Calculations on C12H16NiO2S8 (P-1, No. 2) with HSE06+D3(BJ) yield a calculated energy band gap of 0.96 eV.

Calculations on PbMgSn3Se2Te3 (Amm2, No. 38) with HSE06 hybrid DFT yield a calculated energy band gap of 0.59 eV.

Calculations on C12H24N2S2 (P-1, No. 2) with DSH yield a calculated energy band gap of 4.87 eV.

Calculations on Mn6CoAl (P4/mmm, No. 123) with WC (remark: doubtful) yield a calculated energy band gap of 0.00 eV.

With HSE06 hybrid DFT, we obtain for KVN2 (Fd-3m, No. 227) a calculated energy band gap of 1.30 eV.

Calculations on ordered Sr0.8Ba0.2S (I4/m, No. 87) with HSE06 hybrid DFT yield a calculated energy band gap of 3.37 eV.

With evGW0@r2SCAN, we obtain for Na4CdAs2 (R-3m, No. 166) (ε_biax = +2.4% in the (0001) plane, all other strains zero) a calculated energy band gap of 1.32 eV.

Calculations on Cd2GeO4 (I4/mmm, No. 139) with vdW-DF-C09 yield a calculated energy band gap of 0.54 eV. Experiment gives Cd2GeO4 (amorphous) an optical gap of 3.4 eV.

With HSE06 hybrid DFT, we obtain for Sr3VN3 (Cmcm) a calculated energy band gap of 1.80 eV.

With HSEsol, we obtain for ordered PbSe0.5Te0.5 (Fd-3m, No. 227) a calculated energy band gap of 0.92 eV. Experimentally, PbSe0.5Te0.5 (alloy, Fm-3m) has a band gap of 0.3 eV (300 K, optical gap).

Calculations on Ca3NbFe2S9 (P-3m1) (on the lattice of Sr3NbFe2S9) with r2SCAN meta-GGA yield a calculated energy band gap of 0.00 eV.

With HSE06+D3(BJ), we obtain for SnZrSe2Te2 (C2/m, No. 12) a calculated energy band gap of 0.00 eV.